crystal	symmetry	system	measured	functional	remark	result
Cs3Rb	Fm-3m	-1% biaxial strain in the (111) plane	-	r2SCAN	-	near-Fermi-level density of states (DOS, window half-width ≈ 0.2 eV) 0.989 states/eV per atom; mean carrier speed at the Fermi energy 4.664 10⁵ m/s
CdPbSSe	P3m1, #156	-1% uniaxial strain along [11-20]	-	PBE	doubtful	m$_{e}$* 0.27 m0
CdPbSeTe	Amm2, #38	at 8 GPa	-	PBEsol	-	lattice parameter along the a axis 5.672 angstrom; b 5.896 angstrom; c-axis length 5.988 angstrom; density 8.726 g/cm³; average nearest-neighbor distance ⟨d$_{NN}$⟩ 2.803 angstrom; minimum first-shell coordination distance d$_{min}$ of Pb 2.849 angstrom
AlAs$_{4}$In$_{5}$P$_{2}$	Pm, #6	-2.4% biaxial strain in the (001) plane, other dimensions held	-	vdW-DF2	doubtful: the gap is so narrow that the bands may be crossed or inverted	calculated bandgap energy 0.1 eV
AlNi	R$\bar{3}$m, #166	-	AlNi (Pm-3m): volume = 11.96 Å³/atom (diffraction)	PBE	-	volume 13 Å³ per atom
AsCl$_{2}$CsSr$_{2}$	P$\bar{6}$m2, #187	+1.5% shear strain between [0001] and [1-100]	-	PBEsol	-	lowest q = 0 optical phonon frequency ν$_{opt}$ (minus sign if imaginary) 33.47 cm⁻¹
O$_{6}$PbSr$_{2}$Ti	I4/m, #87	-	-	LAK	-	m$_{e}$* 0.39 m0
ordered In$_{0.75}$Al$_{0.25}$P$_{0.25}$As$_{0.75}$	Pm, #6	-	-	PBE	-	calculated bandgap energy 0.4 eV
CHg$_{2}$Sr$_{2}$Te	P$\bar{6}$, #174	-	-	PBE	-	near-Fermi-level density of states (DOS, window half-width ≈ 0.4 eV) 0.287 states/eV per atom
Be$_{5}$Hg$_{2}$S$_{6}$Te	R3m, #160	-	-	PET-OMat-S (machine-learned potential)	-	lowest q = 0 optical phonon frequency ν$_{opt}$ (minus sign if imaginary) 15.42 cm⁻¹
InGa5P3As3	Cm	-1.5% biaxial strain in the (001) plane	-	HSE06@PBE	-	calculated bandgap energy 1.5 eV
Pd5RuGe3	Amm2	-	-	PBEsol	-	formation energy from the elements -0.4 eV/atom
AgAu$_{2}$	Immm, #71	-4.5% biaxial strain in the (001) plane, other dimensions held	-	LDA	-	near-Fermi-level density of states (DOS, window half-width ≈ 0.2 eV) 0.246 states/eV per atom; mean carrier speed at the Fermi energy 12.84 10⁵ m/s; total energy per atom referenced to zero strain 89.57 meV/atom; mean biaxial stress (tension positive) -21.98 GPa
MgCd2SSe2	Imm2	-3.6% biaxial strain in the (001) plane, other dimensions held	-	PBE	-	lowest q = 0 optical phonon frequency ν$_{opt}$ (minus sign if imaginary) 34.80 cm⁻¹
antiperovskite La3InN	Pm-3m	-1% biaxial strain in the (001) plane	-	MACE-MPA-0 (machine-learned potential)	-	lowest q = 0 optical phonon frequency ν$_{opt}$ (minus sign if imaginary) 41.58 cm⁻¹
CrN	I4/mmm, #139	-2.4% uniaxial strain along [110]	unstrained CrN (Fm-3m): volume = 8.92 Å³/atom (diffraction)	PBE	-	volume 9 Å³ per atom